DFT results

As3Ga3InSb (R3m), Sn-for-Ga substitution (SnGa) (site 1 of 3), 1 out of 12; BEEF-vdW; density of states within about 0.4 eV of the Fermi energy: 0.159 states/eV per atom
CdZn3S4 (Cm), (010) surface, 5.8 Å film; DFT-HSE06; surface formation energy: 0.42 J/m²
perovskite cadmium metastannate(100), thickness t = 11.2 Å; HSE03; calculated E_g: 2.22 eV; vs measured: bulk CdSnO3 (Pnma): band gap 3.0 eV (powder)
RhTa (P4/mmm); r2SCAN+SOC; V/N: 15.6 A^3/atom
Al2As3Ga2P (Amm2), neutral missing As atom (VAs) (site 1 of 2), 32-atom cell, chemical potentials of the pure elements; DFT-r2SCAN; formation enthalpy: 3.89 eV
HIOPb (C2/m), neutral F in an interstitial position (F_i), 32-atom cell, chemical potentials of the pure elements; r2SCAN+rVV10 (remark: doubtful: the cell, or its vacuum, may be too small for this result); formation enthalpy: -1.19 eV
Mo8TaW3 (Immm); MS-B86bl; calculated E_g: 0.00 eV
Al3Ir (Cmcm); DFT-r2SCAN; density of states within about 0.4 eV of the Fermi energy: 0.190 states/eV per atom